First-principles data

VCuBr2F (space group P2/m) (at 2.5 GPa) was studied in r2SCAN, where its maximum site-projected spin moment equals 2.647 Bohr magnetons.
SnSi4C5 (space group No. 160) was studied in PBE, where its average volume per atom equals 11.6 A^3/atom.
Hf5ZrN6 (space group P2/m) (+2.25% shear strain between [010] and [001]) was studied in PBEsol, where its average distance from each atom to its closest neighbor equals 2.221 angstrom, its shortest Hf–neighbor distance in the first coordination shell equals 2.200 angstrom and its maximum first-shell bond length around hafnium equals 2.276 angstrom.
Within revPBE, TaNbW2 (space group No. 6) (remark: doubtful: it includes the strain energy of another functional's geometry) is found to have a total-energy difference E − E(ordered P2/m) of -4.648 meV atom⁻¹.
AlInPAs (space group No. 160) (+1.6% biaxial strain parallel to (11-20), zero out-of-plane strain) was studied in r2SCAN, where its calculated energy band gap equals 1.25 eV.
Within PET-OMat-S (machine-learned potential), Co3O4 (space group Fd-3m) (-1.5% biaxial strain in the (001) plane) is found to have an average volume per atom of 9.5 A^3/atom. Experiment gives unstrained Co3O4 (Fd-3m) a volume of 9.43 Å³/atom (301 K, diffraction).
Within PBE, B2 AlRu (under uniaxial strain of -2% in the [111] direction) is found to have a calculated energy band gap of 0.00 eV. Experimentally, unstrained AlRu (Pm-3m) has a band gap of 0 eV (metallic, no gap).
A 2D slab of VSe2 was studied in PBEsol, where its VBM depth below vacuum equals 5.50 eV.
Lu2CoTiO6 (space group No. 225) was studied in LDA (VWN), where its magnetization M equals 0.08 μ_B/atom.
Within MACE-MPA-0 (machine-learned potential), Al4HfTiC5 (space group No. 160) is found to have an elastic stiffness coefficient c44 of 103.6 GPa.
Within WC, AlBO3 (space group No. 167) (using the GaBO3 cell parameters) is found to have a calculated smallest direct gap of 5.234 eV.
Pb2HfTiO6 (space group Amm2) was studied in r2SCAN, where its formation energy from the elements equals -2.71 eV per atom.
CrMoN2 (space group No. 51) was studied in PBEsol (remark: doubtful: the cells may differ in a second way, such as a distortion that only some of them made, so their differences needn't come from the stated change), where its DOS within ~0.4 eV of EF equals 0.615 states/eV per atom and its total-energy difference E − E(ordered Cm) equals 19.85 meV atom⁻¹.
Within PBE, Hf2ZrCN2 (space group I4/mmm) (-0.8% biaxial strain in the (001) plane) is found to have a DOS within ~0.2 eV of EF of 0.244 states/eV per atom, a strain energy of 3.191 meV atom⁻¹ and a mean biaxial stress (tension positive) of -5.083 GPa.
BaPbCrNbO6 (space group No. 216) was studied in PBE, where its calculated density equals 7.439 g/cm³, its average distance from each atom to its closest neighbor equals 2.179 angstrom, its a-axis lattice constant equals 8.055 angstrom and its ⟨d⟩ from the Ba site to its 12 NNs equals 2.848 angstrom.
Within PBEsol, L21 MnPd2Sb is found to have a DOS within ~0.4 eV of EF of 0.449 states/eV per atom, a degree of spin polarisation around EF of -9.91 % and a maximum site-projected spin moment of 4.046 Bohr magnetons. Measurements on it find an ordered moment of 4.4 μB (for Mn, magnetic and neutron diffraction study).
Within PBE, TaNbC2 (space group No. 166) is found to have a DOS within ~0.2 eV of EF of 0.350 states/eV per atom and a Fermi velocity averaged over the Fermi surface of 7.312 10⁵ m/s.
Within SevenNet-l3i5 (machine-learned potential), Cd2HgZnTe4 (space group P3m1) (P3m1 order with 30% unlike pairs) is found to have an average volume per atom of 34.9 A^3/atom.
NaLaTi2O6 (space group No. 44) was studied in r2SCAN, where its calculated density equals 5.093 g/cm³, its average distance from each atom to its closest neighbor equals 2.044 angstrom, its a-axis lattice constant equals 5.474 angstrom, its lattice parameter b equals 7.687 angstrom, its unit-cell edge length c equals 5.480 angstrom and its shortest interatomic distance involving Ti equals 1.948 angstrom.
GaP (space group No. 205) was studied in HSE06@PBE, where its calculated energy band gap equals 0.77 eV. Measurements on GaP (zincblende, F-43m) find a band gap of 2.27 eV (300 K).
AgCu2Sn (space group No. 38) ((100) biaxial strain, ε = -1.5%) was studied in PBEsol (remark: doubtful), where its mean biaxial stress (tension positive) equals -2.154 GPa.
Within SevenNet-l3i5 (machine-learned potential), LaYFe2O6 (space group No. 164) (remark: not the ground state; without LO-TO splitting) is found to have an ω_max(Γ) of 706 cm^-1.
Within PET-OMat-S (machine-learned potential), Ta2VC3 (space group No. 139) is found to have a compression modulus of 304 GPa.
Within LDA, Y6ScAlN8 (space group C2/m) is found to have a formation energy from the elements of -1.95 eV per atom.